Simulation summary

elpasolite-type AgKCs₂F₆; r²SCAN; volume per atom: 19.5 Å3/atom [measured: volume = 19.31 Å³/atom (diffraction)]
BaSb₂Te₄ [P2₁/c, #14]; HSEsol; volume per atom: 34.8 Å3/atom
Zn₃Sc₂Ge₃ [P6₃mc, #186], no spin; r²SCAN; volume per atom: 18.2 Å3/atom
Zr5GaBi [C2/m]; r²SCAN; volume per atom: 22.4 Å3/atom
Fe₃OF₇ [P2/m, #10]; r²SCAN+U; volume per atom: 12.7 Å3/atom
B2 cobalt monosilicide; r²SCAN+rVV10; volume per atom: 10.5 Å3/atom
MnLa₃N₅ [I4/mcm, #140]; r²SCAN; volume per atom: 14.7 Å3/atom
Ca2RuO5 [Pna21]; r²SCAN; volume per atom: 12.4 Å3/atom
MnVO3 [P-1]; r²SCAN+U; volume per atom: 10.6 Å3/atom
FeLi₂O₃ [P2₁/c, #14]; r²SCAN+U; volume per atom: 8.4 Å3/atom
LaTiN2 [P4/nmm]; r²SCAN; volume per atom: 14.4 Å3/atom
WZ aluminum arsenide, no spin; r²SCAN+rVV10; volume per atom: 22.7 Å3/atom [measured: AlAs (F-43m): volume = 22.67 Å³/atom (diffraction)]
Ca6ScBi3N2 [I4/mmm], no spin; r²SCAN+rVV10; volume per atom: 24.6 Å3/atom
Ru₄Ta₃ [P1̄, #2], no spin; r²SCAN; volume per atom: 15.4 Å3/atom
Ge2SeS [P21/m]; rev-vdW-DF2; volume per atom: 21.9 Å3/atom
Pd₉Te [Cmmm, #65]; r²SCAN; volume per atom: 15.6 Å3/atom